{"compound": "TiFe2SrO6", "space_group": "R32", "method": "DFT-PBEsol", "remark": "not the ground state", "magnetic moment per atom [Bohr magnetons per atom]": 0.6}
{"compound": "wüstite (ferrous oxide)", "method": "DFT-PBEsol", "magnetic moment per atom [Bohr magnetons per atom]": 2.0}
{"compound": "Cr5FeSe3Te3", "space_group": "P3m1", "method": "DFT (r2SCAN)", "magnetic moment per atom [Bohr magnetons per atom]": 1.8}
{"compound": "MnRb2Se2", "space_group": "Ibam", "system": "under biaxial strain of -1.2% in the (100) plane", "method": "DFT-PBE", "magnetic moment per atom [Bohr magnetons per atom]": 1.0}
{"compound": "ZnFe5O8", "space_group": "F-43m", "measured": "Zn0.5Fe2.5O4 (alloy, spinel, Fd-3m): saturation moment per atom 0.829 μB", "method": "DFT-PBEsol", "magnetic moment per atom [Bohr magnetons per atom]": 1.0}
{"compound": "HfMnLa2O6", "space_group": "P4/mmm", "system": "at 3 gigapascals", "method": "PBE+U", "magnetic moment per atom [Bohr magnetons per atom]": 0.5}
{"compound": "MnFe4", "space_group": "I4/mmm", "system": "+1% biaxial strain in the (001) plane", "method": "DFT-PBE", "remark": "doubtful", "magnetic moment per atom [Bohr magnetons per atom]": 1.3}
{"compound": "Ni6PtFe", "space_group": "P4/mmm", "system": "+3.6% [110]/[001] shear strain", "method": "DFT-PBEsol", "magnetic moment per atom [Bohr magnetons per atom]": 0.9}
{"compound": "ReV6O12", "space_group": "R-3", "method": "DFT (r2SCAN)", "magnetic moment per atom [Bohr magnetons per atom]": 0.1}
{"compound": "Al4Co2MoW", "space_group": "Pmm2", "system": "under biaxial strain of -0.5% in the (001) plane", "method": "vdW-DF-cx", "remark": "not the ground state", "magnetic moment per atom [Bohr magnetons per atom]": 0.1}
{"compound": "NiPtFeMn", "space_group": "Cmmm", "method": "AM05", "magnetic moment per atom [Bohr magnetons per atom]": 1.7}
{"compound": "TiNi4GeO8", "space_group": "F-43m", "method": "RPBE", "remark": "not the ground state", "magnetic moment per atom [Bohr magnetons per atom]": 0.6}
{"compound": "Fe4CrLi3O8", "space_group": "C2/m", "method": "DFT (r2SCAN)", "magnetic moment per atom [Bohr magnetons per atom]": 0.1}
{"compound": "VNbO4", "space_group": "P-421m", "system": "-2.4% biaxial strain in the (110) plane", "method": "DFT-PBEsol", "magnetic moment per atom [Bohr magnetons per atom]": 0.3}
{"compound": "V2YSbO6", "space_group": "R3", "method": "PBE+U", "magnetic moment per atom [Bohr magnetons per atom]": 0.0}
{"compound": "NbRuO4", "space_group": "Cmmm", "system": "+2.4% equibiaxial strain in (100), other strain components zero", "method": "DFT-PBEsol", "magnetic moment per atom [Bohr magnetons per atom]": 0.0}
{"compound": "SnVMo2S8", "space_group": "P-6m2", "method": "HSEsol", "magnetic moment per atom [Bohr magnetons per atom]": 0.1}
{"compound": "lithium hexafluoromanganate(IV) (Li2MnF6)", "space_group": "Cmmm", "method": "DFT-PBEsol", "magnetic moment per atom [Bohr magnetons per atom]": 0.3}
{"compound": "rock-salt CrN", "space_group": "Fm-3m", "method": "DFT-PBEsol", "remark": "not the ground state", "magnetic moment per atom [Bohr magnetons per atom]": 1.0}
{"compound": "Zn3Cu2O5", "space_group": "R3m", "method": "DFT-PBE", "magnetic moment per atom [Bohr magnetons per atom]": 0.0}
{"compound": "Heusler Fe2MnSi", "measured": "saturation moment per atom 0.4625 μB (2 K, spontaneous magnetization)", "method": "DFT-PBE", "magnetic moment per atom [Bohr magnetons per atom]": 0.8}
{"compound": "FeNi", "space_group": "P-6m2", "system": "[1-100] axis strained uniaxially by -2.4%", "measured": "unstrained Fe0.5Ni0.5 (alloy, Fm-3m): saturation moment per atom 1.69 μB (experimental value quoted from Swartzendruber et al.)", "method": "DFT (r2SCAN)", "magnetic moment per atom [Bohr magnetons per atom]": 1.7}
{"compound": "YMoFe11", "space_group": "Imm2", "measured": "YMoFe11 (alloy, I4/mmm): saturation moment per atom 1.508 μB (5 K, high-field magnetization extrapolated to zero field)", "method": "DFT-PBE", "magnetic moment per atom [Bohr magnetons per atom]": 1.6}
{"compound": "spinel tricobalt tetraoxide", "system": "at 4.5 gigapascals", "method": "PBEsol+U", "magnetic moment per atom [Bohr magnetons per atom]": 1.0}